* orthorhombic CaFe$_{2}$O$_{4}$ (calcium ferrite) (Cmcm, #63): r²SCAN+U density 4.78 g cm⁻³, formation energy with respect to competing phases 12 meV/atom [measured: CaFe2O4 (Pnma): density 4.81 g/cm³]
* monoclinic holmium oxyhydroxide: r²SCAN+rVV10 density 7.69 g cm⁻³, formation energy with respect to competing phases -28 meV/atom
* hexagonal Sn$_{3}$La$_{5}$ (P6$_{3}$/mcm, #193): PBE magnetic moment per atom 0.07 μB/atom
* tetragonal Mn$_{3}$YLa$_{2}$P$_{3}$O$_{3}$ (P4/nmm, #129): r²SCAN calculated direct gap E$_{g}$^dir 1.13 eV
* K4Ra2SnAs4 (Cc): r²SCAN magnetic moment per atom 0.00 μB/atom
* monoclinic TiBO$_{3}$ (titanium borate) (C2/c, #15): r²SCAN+U average volume per atom 9.5 Å³ per atom [measured: TiBO3 (R-3c): volume 9.42 Å³/atom (diffraction)]
* cubic Bi$_{2}$Pt$_{3}$S$_{2}$ (I2$_{1}$3, #199): r²SCAN magnetic moment per atom 0.00 μB/atom
* rhombohedral BaAl$_{2}$O$_{7}$B$_{2}$ (R32, #155): r²SCAN calculated E$_{gap}$ 5.27 eV [measured: optical gap 6.19 eV]